| Crystal | Space group | System | lab value | Functional | Remark | Result |
|---|---|---|---|---|---|---|
| LaAuSb₂ | P4/nmm | - | volume = 25.66 Å³/atom (diffraction) | vdW-DF-cx | - | volume 25.5 Å³ per atom |
| chalcopyrite magnesium silicon phosphide | - | based on the r2SCAN crystal structure | band gap = 2.34 eV (chalcopyrite, UV-vis-NIR transmittance) | G0W0 and the Wannier-Mott model, for the lowest exciton, which may be dark or indirect | with the binding by the Wannier–Mott model | calculated Eg^opt 2.30 eV |